Crystal; Space group; System; lab value; Method; Remark; Result
ordered Ga0.75Al0.25N; Pm; (001) biaxial strain, ε∥ = -2.25%, ε⊥ = 0; -; DFT (PBE); -; mean electron effective mass 0.22 electron masses
ZrSe2 (zirconium diselenide); -; freestanding sheet, -1.2% uniaxial strain along the shortest lattice vector; -; DFT (PBE); -; electron affinity 5.15 eV
ZnSiO3 (zinc metasilicate); C2/m; +3% axial strain in the [010] direction; unstrained ZnSiO3 (C2/c): volume 11.05 Å³/atom (diffraction); rigid-ion Morse (force field); doubtful: it relaxed to a cell whose proportions differ from the given one's by over 8%; volume 10.8 Å³ per atom
C54 TiSi2; Fddd; -; -; optB86b-vdW; -; density of states within about 0.2 eV of the Fermi level 0.374 states/eV per atom
ilmenite-type ZnGeO3; R-3; -; -; DFT (PBE); -; mean electron effective mass 0.21 electron masses
W3MoTe8; -; sheet; -; HSE06@PBE; -; calculated smallest direct gap 1.630 eV
GeO6Si2; C2; ε_biax = +1% in the (100) plane; -; DFT (PBE); doubtful; hole mass (harmonic mean over directions) 3.614 m_e
HfTaGe2; P4/mmm; -; -; WC; -; volume 18.5 Å³ per atom
CuPF4; Cmmm; at 8 GPa; -; DFT (PBEsol); -; net magnetic moment 0.03 μB per atom
PtS4Zr; P2/m; +1% axial strain in the [010] direction; -; PBE+D3(BJ); -; "longest distance from S to its first shell of neighbours 2.560 Å; mean transverse strain -0.302 %"
BiSbTe3; -; freestanding sheet; -; RPBE; without LO-TO splitting; highest zone-center phonon frequency 162 cm⁻¹
CdCl2; -; sheet, -1% biaxial strain in its plane; -; DFT (r2SCAN); -; "energy relative to the unstrained cell 1.854 meV/atom; mean in-plane stress, positive in tension -0.449 N/m"